DFT results

ScGaAlInO$_{6}$ (space group No. 146), +1.5% uniaxial strain along [0001]
functional: DFT-LDA
lowest zone-center optical phonon frequency (negative if imaginary): 152.5 cm^-1

Sn2GeSi (space group P-4m2)
functional: GGA-PBEsol
lowest zone-center optical phonon frequency (negative if imaginary): 57.98 cm^-1

BiSb$_{5}$Se$_{3}$Te$_{6}$, 2D slab, +0.75% uniaxial strain along a shortest lattice vector
functional: revPBE+D3(BJ)
average electron effective mass: 0.10 m_0

Cd$_2$O$_8$SSe (space group Amm2)
functional: GLLB-SC
average electron effective mass: 0.48 m_0

KAu$_{3}$O$_{2}$ (space group No. 164), on the lattice of RbAu3O2
functional: MS2
calculated minimum direct energy gap: 1.912 eV

LuScO3 (space group R3m)
functional: GGA-PBEsol
volume: 12.8 Å³ per atom

BiGaN$_{2}$ (space group No. 166)
functional: r2SCAN meta-GGA
N(E) within ~0.2 eV of E$_{F}$: 0.058 states/eV per atom

Mg2STe (space group P3m1), +2% biaxial strain in the (0001) plane
functional: SevenNet-0 (machine-learned potential)
strain energy per atom: 4.706 meV per atom
mean in-plane stress σ$_{∥}$ (positive = tensile): 1.253 GPa

MnFePtPd (space group No. 47)
functional: GGA-PBEsol
volume: 13.5 Å³ per atom

wurtzite GaN (space group P63mc), +1.2% uniaxial strain along [1-100]
functional: GGA-PBEsol
calculated E$_{g}$: 1.83 eV
expt.: unstrained GaN (P63mc): band gap 3.4 eV (bulk)

D022 VNi$_{3}$ (space group No. 139), -0.5% uniaxial strain along [001]
functional: PET-OMat-S (machine-learned potential)
volume: 11.1 Å³ per atom
expt.: unstrained VNi3 (I4/mmm): volume 11.14 Å³/atom (diffraction)

CuCd (space group Pm-3m)
functional: PET-OMat-S (machine-learned potential)
volume: 16.3 Å³ per atom